Simulation summary

Experiment gives CO2 (Pa-3) a volume of 14.82 Å³/atom (150 K, diffraction). Within PET-OMAD-S (machine-learned potential), CO$_{2}$ (Ima2, orthorhombic) is found to have a V/N of 9.2 A^3/atom. Within PBEsol, wurtzite InN ((0001) in-plane biaxial strain of -1.5%) is found to have an energy relative to the unstrained structure of 5.931 meV atom⁻¹ and a half-trace of the in-plane stress tensor (compression negative) of -3.943 GPa. TaMnGe4 (C2/m) (-1.2% uniaxial strain along [010]) was studied in PET-OMat-S (machine-learned potential), where its energy relative to the unstrained structure equals 0.671 meV atom⁻¹ and its axial stress under uniaxial loading (tensile positive) equals -1.272 GPa. An atomically thin sheet of Sb$_{4}$SeTe$_{5}$ (biaxial in-plane strain ε = +0.5%) was studied in PET-MAD-S 1.6 (machine-learned potential) (remark: without LO-TO splitting), where its maximum zone-center phonon frequency (no LO-TO splitting) equals 184 1/cm. Within PBEsol, In2TeS (R-3m) is found to have a V/N of 25.2 A^3/atom. CoAl$_{3}$ (P4/mmm, tetragonal) ((001) in-plane biaxial strain of +2.4%) was studied in PBEsol (remark: without LO-TO splitting), where its maximum zone-center phonon frequency (no LO-TO splitting) equals 312 1/cm. As measured, LaFeO3 (Pnma) has a formation enthalpy of -1351 kJ/mol (compiled experimental thermochemistry). cubic LaFeO$_{3}$ was studied in PBE, where its E$_{form}$ equals -2.36 eV atom⁻¹. L10 TiGa (P4/mmm, tetragonal) ((001) in-plane biaxial strain of -2.4%) was studied in PBEsol, where its electronic density of states near the Fermi level (within about 0.2 eV) equals 0.720 states/eV per atom, its mean magnitude of the group velocity on the Fermi surface equals 4.132 10⁵ m/s and its energy relative to the unstrained structure equals 12.17 meV atom⁻¹. Within HSE06@PBE, Al2PAs (P3m1) (+1.2% biaxial strain in the (0001) plane) is found to have a calculated band gap E$_{g}$ of 2.37 eV. Within MACE-MPA-0 (machine-learned potential), CdZn$_{3}$Se$_{2}$Te$_{2}$ (Pm, monoclinic) is found to have a V/N of 28.1 A^3/atom. In$_{6}$PAs$_{3}$Sb$_{2}$ (P3m1, trigonal) ((0001) in-plane biaxial strain of -2.4%) was studied in PBE (remark: doubtful), where its energy relative to the unstrained structure equals 6.994 meV atom⁻¹. WGeSi (Amm2) (-1% uniaxial strain along [010]) was studied in PBE, where its energy relative to the unstrained structure equals 1.829 meV atom⁻¹ and its axial stress under uniaxial loading (tensile positive) equals -4.020 GPa. CdZnSn$_{2}$O$_{6}$ (R3, rhombohedral) was studied in RPBE+D3, where its E$_{form}$ equals -1.49 eV atom⁻¹. La2PbSnO6 (R-3) (+2% biaxial strain in the (0001) plane) was studied in LDA, where its V/N equals 15.7 A^3/atom. SnMoS$_{2}$Se$_{2}$ (P3m1, trigonal) ((0001) in-plane biaxial strain of +0.8%) was studied in PBE+D3(BJ), where its calculated band gap E$_{g}$ equals 0.00 eV. TaWO4 (P-421m) was studied in PET-OMat-S (machine-learned potential) (remark: doubtful: it relaxed to a cell whose proportions differ from the given one's by over 8%; without LO-TO splitting), where its maximum zone-center phonon frequency (no LO-TO splitting) equals 788 1/cm. W$_{6}$AlSiC$_{4}$ (P$\bar{6}$m2, hexagonal) (+2% axial strain along [1$\bar{1}$00] at fixed cross-section) was studied in PBEsol, where its electronic density of states near the Fermi level (within about 0.4 eV) equals 0.604 states/eV per atom, its energy relative to the unstrained structure equals 6.103 meV atom⁻¹ and its axial stress under uniaxial loading (tensile positive) equals 8.019 GPa. CdZnS$_{2}$ (R3m, rhombohedral) was studied in HSE06@PBE, where its calculated band gap E$_{g}$ equals 2.38 eV. Within PBEsol, Ca$_{3}$SiTe (P$\bar{6}$m2, hexagonal) is found to have a lowest zone-center optical phonon frequency (negative if imaginary) of 43.07 1/cm. face-centered cubic Cd was studied in r²SCAN, where its electronic density of states near the Fermi level (within about 0.2 eV) equals 0.351 states/eV per atom, its elastic stiffness c11 equals 79.19 GPa, its elastic stiffness c12 equals 41.04 GPa and its elastic stiffness c44 equals -4.52 GPa. Within PBEsol, anatase-type ZrO$_{2}$ is found to have an energy difference ΔE with respect to the fluorite structure of 6.32 meV atom⁻¹. Within LDA, Cs3Ca2Cl7 (I4/mmm) (on the lattice of Rb3Ca2Cl7) is found to have an effective mass of electrons of 0.70 m_e. Within PBEsol, BaSrZrTiO6 (P42/mmc) is found to have an effective mass of electrons of 0.58 m_e. Within PW91, an atomically thin sheet of GaTe (with the lattice vectors of GaSe) is found to have a conduction band minimum below the vacuum level of 3.68 eV.